Calculated properties

When SeI2 (space group P42/mnm) is calculated with optB86b-vdW, the magnetic moment per atom is 0.00 μB/atom. When WAl4 (space group Cm) is calculated with r2SCAN meta-GGA, the bulk modulus B_0 is 126 GPa. We ran r2SCAN meta-GGA on Al₈KNa₇O₃₂Si₈ (space group P1, No. 1) and found that its V/N is 12.9 Å³ per atom. When HfGe (Pnma) is measured, the band gap is 0 eV (metallic, no gap). We ran r2SCAN meta-GGA on HfGe (space group Pnma) and found that its calculated energy gap is 0.00 eV. We ran r2SCAN meta-GGA on YIn₃N₄ (yttrium indium nitride) (space group Cm, No. 8) and found that its shear modulus is 45 GPa and its E is 121 GPa. We ran HSE06 hybrid DFT on Ga₂SiTe (space group P4̄m2, No. 115) and found that its Young's modulus calculated with HSE06 is 89 GPa, its shear modulus is 35.9 GPa, its B (HSE06) is 57 GPa and its Poisson ratio ν of the polycrystalline aggregate is 0.241. We ran HSE06 hybrid DFT on SrBi2Se4 (space group R-3m) and found that its calculated smallest direct gap is 1.10 eV and its calculated electronic band gap E_g with SOC included is 0.38 eV. We ran r2SCAN meta-GGA on the (012) surface of Pt11In5 (space group P2/m) and found that its surface energy σ is 1.53 J/m². We ran r2SCAN meta-GGA on the (112) face of HfZn₂Sn intermetallic (space group P4/mmm, No. 123) and found that its surface energy σ is 1.14 J/m². When Y₃Au intermetallic (space group Pnma, No. 62) is calculated with r2SCAN meta-GGA, the calculated energy gap is 0.00 eV. When the (101̄2) face of Zr₅CuSn₃ intermetallic (space group P6₃/mcm, No. 193) is calculated with r2SCAN meta-GGA, the surface energy σ is 1.63 J/m². When MgCd₃Te₄ (magnesium cadmium telluride) (space group Amm2, No. 38) is calculated with HSE06 hybrid DFT, the magnetic moment per atom is 0.00 μB/atom. We ran HSE06 hybrid DFT on Be2Ge2As3P (space group C2) and found that its calculated energy gap is 1.33 eV. When HfZr₂Rh₃ intermetallic (space group Immm, No. 71) is calculated with r2SCAN meta-GGA, the bulk modulus B_0 is 178 GPa. In the lab, MgZn3Te4 (alloy, F-43m) shows a band gap of 2.4 eV (UV-vis-NIR transmittance). When MgZn₃Te₄ (magnesium zinc telluride) (space group I4̄2m, No. 121) is calculated with HSE06 hybrid DFT, the calculated smallest direct gap is 2.45 eV and the calculated electronic band gap E_g with SOC included is 2.15 eV. We ran r2SCAN meta-GGA on BaF₆Si (space group R3̄, No. 148) and found that its calculated energy gap is 8.87 eV.